{"formula": "AuBaIn3", "sg": "No. 107", "case": "(110) biaxial strain, ε = -1%", "xc": "optPBE-vdW", "volume per atom [Å3/atom]": 29}
{"formula": "SeTe2", "sg": "No. 1", "xc": "HSE06+D3", "volume per atom [Å3/atom]": 32}
{"formula": "MoSi2Zr3", "sg": "No. 42", "xc": "DFT-PBEsol", "volume per atom [Å3/atom]": 17}
{"formula": "galena (lead(II) sulfide)", "sg": "No. 225", "case": "(111) biaxial strain, ε = +2%", "xc": "PET-OMAD-S (machine-learned potential)", "volume per atom [Å3/atom]": 26, "experiment": "unstrained PbS (Fm-3m): volume 26.06 Å³/atom (250 K, diffraction)"}
{"formula": "arsenic nitride", "sg": "No. 12", "xc": "rev-vdW-DF2", "volume per atom [Å3/atom]": 24}
{"formula": "RbNaZn2P2", "sg": "P-3m1", "xc": "GAM", "volume per atom [Å3/atom]": 24}
{"formula": "In2GaNAs2", "sg": "P3m1", "xc": "SevenNet-l3i5 (machine-learned potential)", "volume per atom [Å3/atom]": 23}
{"formula": "RbNaMg2P2", "sg": "P4mm", "xc": "DFT (r2SCAN)", "volume per atom [Å3/atom]": 25}
{"formula": "Nb4Co3Ir", "sg": "I4/mmm", "case": "-3% uniaxial strain along [110]", "xc": "r2SCAN+SOC", "volume per atom [Å3/atom]": 14}
{"formula": "neon", "sg": "No. 223", "xc": "rVV10", "remark": "doubtful: two programs disagree under rVV10", "volume per atom [Å3/atom]": 19}
{"formula": "CdPSb", "sg": "No. 5", "case": "+1% [100] uniaxial strain", "xc": "DFT (r2SCAN)", "volume per atom [Å3/atom]": 27}
{"formula": "Al3PAs2", "sg": "P63mc", "case": "-2% uniaxial strain along [1-100]", "xc": "PET-OMAD-S+D3(BJ) (machine-learned potential)", "volume per atom [Å3/atom]": 21}
{"formula": "Be2Cd3STe4", "sg": "No. 160", "xc": "PET-OMAD-S (machine-learned potential)", "volume per atom [Å3/atom]": 27}
{"formula": "H2Se2Sr", "sg": "No. 12", "xc": "r2SCAN+D4", "volume per atom [Å3/atom]": 25}
{"formula": "hexagonal InGaO3", "sg": "P63/mmc", "xc": "DFT (LDA)", "volume per atom [Å3/atom]": 11, "experiment": "volume 11.42 Å³/atom (diffraction)"}
{"formula": "AgInAt4", "sg": "I-4", "case": "-1.6% biaxial strain in the (001) plane", "xc": "DFT (r2SCAN)", "volume per atom [Å3/atom]": 46}
{"formula": "LiMgBN2", "sg": "I-4m2", "xc": "BLYP", "volume per atom [Å3/atom]": 13}
{"formula": "As2O8SrZr", "sg": "No. 12", "xc": "TM", "volume per atom [Å3/atom]": 15}
{"formula": "B6MgY2", "sg": "No. 191", "xc": "hybrid DFT (HSE06)", "volume per atom [Å3/atom]": 11}
{"formula": "HfN6Ta5", "sg": "No. 187", "xc": "DFT-PBEsol", "volume per atom [Å3/atom]": 11}
{"formula": "In2Te", "sg": "C2/m", "xc": "DFT (r2SCAN)", "remark": "doubtful", "volume per atom [Å3/atom]": 31}
{"formula": "Ag2HgSe4", "sg": "No. 88", "xc": "DFT (r2SCAN)", "volume per atom [Å3/atom]": 24}
{"formula": "GeSiTa2Ti2", "sg": "No. 99", "xc": "r2SCAN-L", "volume per atom [Å3/atom]": 16}
{"formula": "Pb3Se2Sn2Te3", "sg": "No. 160", "xc": "DFT (LDA)", "volume per atom [Å3/atom]": 29}